SrMnCO2 [No. 47] (uniaxial ε_[100] = +2%, ε⊥ = 0) was studied in DFT (PBE), where its net magnetization equals 0.00 Bohr magnetons per atom.
Within EAM (force field), Co2CuAl3 intermetallic [No. 12] (-3.6% biaxial strain in (001), no Poisson relaxation) (remark: doubtful: it relaxed to a cell whose proportions differ from the given one's by over 8%) is found to have an E(ε) − E(0) of 22.11 meV atom⁻¹ and a half-trace of the in-plane stress tensor (compression negative) of -7.477 GPa.
In experiments on unstrained CaSO4 (Cmcm), the highest zone-centre phonon is 1160 cm⁻¹ (Raman). Within DFT (PBEsol), insoluble anhydrite (calcium sulfate) (-4.5% biaxial strain in (010), no Poisson relaxation) (remark: without LO-TO splitting) is found to have a maximum zone-center phonon frequency (no LO-TO splitting) of 1147 cm-1.
Within r2SCAN+D3(BJ), Zr2SSe2Te [No. 156] is found to have an atomic volume of 26.2 A^3/atom.
Within DFT (PBEsol), tantalum vanadium zirconium silicide (TaVZr2Si4) [No. 47] (P = 2.5 GPa) is found to have an atomic volume of 15.4 A^3/atom.
Within DFT (PBE), MnFePd6 intermetallic [No. 225] is found to have a net magnetization of 1.11 Bohr magnetons per atom.
Within DFT (r2SCAN), ordered Ca0.5Sr0.5O [No. 123] is found to have a computed electronic band gap of 1.34 eV.
Within LDA+U, barium zirconium titanium oxide (Ba2ZrTiO6) [No. 38] (ε_[100] = +1%, uniaxial) is found to have a conduction-band effective mass of 0.69 m_0.
Within DFT (r2SCAN), NaBi2 intermetallic [No. 227] (remark: doubtful: the k-mesh, or the interpolation on it, may be too coarse) is found to have an electronic density of states near the Fermi level (within about 0.2 eV) of 0.582 states/eV per atom.
In experiments on MgSiN2 (wurtzite-type superstructure, orthorhombic, Pna21), the band gap is 5.6 eV (powder, X-ray absorption and emission spectroscopy). Within HSE06@PBE, chalcopyrite magnesium silicon nitride [No. 122] is found to have a computed electronic band gap of 4.76 eV.
Within MACE-MPA-0 (machine-learned potential), calcium zinc oxide (CaZnO2) [No. 166] is found to have a Debye temperature ΘD from the average sound velocity of 391.1 K.
Within DFT (PBEsol), ordered Hf0.75Ti0.25O2 [No. 71] ((001)-plane biaxial strain: +2.25%) is found to have a cell parameter a of 6.417 Å, a b-axis length of 6.879 Å, a unit-cell parameter c of 6.678 Å, a mass density of 8.014 g/cm^3, an average distance from each atom to its closest neighbor of 2.038 Å and a smallest first-neighbour distance of titanium of 1.979 Å.
Experiment gives TiO2 (P42/mnm) a volume of 10.41 Å³/atom (diffraction). Within optB86b-vdW, TiO2 (titanium dioxide) [No. 180] is found to have an atomic volume of 19.9 A^3/atom.
Within PBE+D3(BJ), InGa3Te4 [P3m1] (-1% uniaxial strain along [1-100]) is found to have an E(ε) − E(0) of 0.621 meV atom⁻¹ and a uniaxial tensile stress (negative in compression) of -0.599 GPa.
Within DFT (PBEsol), In3GaN3As [No. 156] ((11-20)-plane biaxial strain: -1%) (remark: without LO-TO splitting) is found to have a maximum zone-center phonon frequency (no LO-TO splitting) of 551 cm-1.
Within MACE-MPA-0 (machine-learned potential), lithium molybdenum oxide (Li4MoO4) [No. 87] is found to have an elastic stiffness c44 of 27.49 GPa, a Poisson's ratio (Voigt–Reuss–Hill average) of 0.310, a longitudinal wave velocity of the polycrystalline aggregate of 6.581 km/s, a transverse wave speed cT in a polycrystalline solid of 3.454 km/s and a Debye temperature ΘD from the average sound velocity of 512.5 K.
NbPtSe4 [P21/m] was studied in hybrid DFT (HSE06), where its computed electronic band gap equals 0.00 eV.
GeSb2SeTe3 [Imm2] was studied in DFT (LDA), where its computed electronic band gap equals 0.00 eV.
When HgCl (I4/mmm) is measured, the volume is 27.35 Å³/atom (diffraction). HgCl [I4/mmm] was studied in PET-OMAD-S+D3(BJ) (machine-learned potential), where its atomic volume equals 25.1 A^3/atom.
In the lab, HFeO2 (goethite, Pnma) shows a formation enthalpy of -133.85 kcal/mol (298 K). HFeO2 [No. 15] was studied in DFT (r2SCAN) (remark: doubtful: it includes the strain energy of another functional's geometry), where its formation enthalpy equals -1.40 eV per atom.
Ni8CAs [P4/mmm] was studied in DFT (PBE), where its net magnetization equals 0.16 Bohr magnetons per atom.
SiSH2 [P4/mmm] was studied in rev-vdW-DF2, where its lowest optical phonon frequency at Γ (imaginary shown as negative) equals -111.9 cm-1.
Within DFT (r2SCAN), β-NiZn [Pm-3m] (-1.2% uniaxial strain along [001]) is found to have an electronic density of states near the Fermi level (within about 0.2 eV) of 0.556 states/eV per atom, an average vF of 4.879 10⁵ m/s and a uniaxial tensile stress (negative in compression) of 0.031 GPa.
Within AM05+U, Hf2ZrSiO8 [P-4m2] (at 1.5 GPa) is found to have an atomic volume of 10.4 A^3/atom.
hafnium niobium nitride (Hf2NbN3) [No. 63] was studied in r2SCAN+rVV10, where its electronic density of states near the Fermi level (within about 0.4 eV) equals 0.363 states/eV per atom.
Within PET-OMAD-S (machine-learned potential), TaNb5C2N4 [No. 12] is found to have an atomic volume of 10.7 A^3/atom.
In the lab, Mg2Si (Fm-3m) shows a smallest direct gap of 2.17 eV (roughly, at 77 K, by reflectivity). Within WC, Mg2Si (magnesium silicide) [No. 225] (remark: doubtful: the gap is so narrow that the bands may be crossed or inverted) is found to have a computed direct band gap of 1.791 eV.
Within DFT (PBE), In6AlSb7 [R3] (-3.6% biaxial strain in the (0001) plane) is found to have a (0001) out-of-plane strain of 2.147 %.
AlGa3N4 [Pm] was studied in GFN1-xTB (tight binding), where its atomic volume equals 12.8 A^3/atom.
Within rVV10, W2Mo2Te5SSe2 [No. 8] (+2.4% biaxial strain in (100), no Poisson relaxation) is found to have a computed electronic band gap of 0.41 eV.
Within DFT (PBE), cadmium cobalt oxide (CdCo2O3) [No. 8] is found to have a degree of spin polarisation around EF of -85.34 % and a highest spin moment of any atom of 2.556 Bohr magnetons.
Within DFT (r2SCAN), ZrWSn2S8 [C2/m] (+3.38% shear strain between [010] and [001]) is found to have an average distance from each atom to its closest neighbor of 2.482 Å, a smallest first-neighbour distance of tin of 2.578 Å and a longest Sn bond length in the first coordination shell of 2.637 Å.